Formula & Space group & System & expt. & Theory & Remark & Result \\
\hline
Ge₂SiP₃ & - & 2D sheet, strained +4.5% along both in-plane axes & - & HSE06@PBE & - & calculated electronic band gap 1.83 eV \\
LuAP (LuAlO₃) & I4/mcm & - & - & DFT (PBE) & - & heat of formation -3.25 eV atom⁻¹ \\
cadmium zinc selenide (CdZnSe₂) & Cm & - & - & DFT (PBEsol) & - & volume 25.2 Å^3/atom \\
AlFeO₂Cl₂ & - & 2D sheet & - & revPBE & not the ground state & density of states within about 0.2 eV of the Fermi energy 0.249 states/eV per atom; spin polarization near the Fermi level -12.77 %; maximum spin magnetic moment on a single atom 3.615 Bohr magnetons \\
NaHP₂O₆ & R32 & - & - & MACE-MPA-0 (machine-learned potential) & - & heat of formation -1.37 eV atom⁻¹ \\
Pt-Ag-Cu-Ta compound PtAgCuTa & Pmmm & - & - & EAM (force field) & - & bulk elastic modulus 160 GPa \\
NaMnVF6 & P42nm & -0.5% biaxial strain in the (001) plane & - & r2SCAN meta-GGA & doubtful: the run may have ended in a false, metastable or unconverged electronic or spin state & calculated electronic band gap 0.00 eV \\
hexagonal nickel(II) telluride & - & (0001) biaxial strain, ε = +0.5% & - & MACE-MPA-0 (machine-learned potential) & - & E_strain 0.491 meV/atom; half-trace of the in-plane stress tensor (compression negative) 0.836 GPa \\
manganese aluminum carbide (Mn₃AlC) & Pm-3m & - & saturation moment per atom = 0.756 μB & DFT (PBE) & - & net magnetic moment μ 0.78 Bohr magnetons per atom \\
wurtzite aluminum antimonide & - & -2.25% uniaxial strain parallel to [0001] & unstrained AlSb (F-43m): highest zone-centre phonon = 319 cm⁻¹ (infrared reststrahlen reflectivity) & RPBE+D3 & without LO-TO splitting & highest phonon wavenumber at q = 0 (without LO–TO splitting) 330 cm⁻¹ \\
Ga₄In₄P₅As₃ & Cm & +1.6% uniaxial strain parallel to [010] & - & PBE+D3(BJ) & - & volume 24.4 Å^3/atom \\
LiSrP & P-62m & - & - & r²SCAN+rVV10 & - & effective mass of electrons 0.38 m₀ \\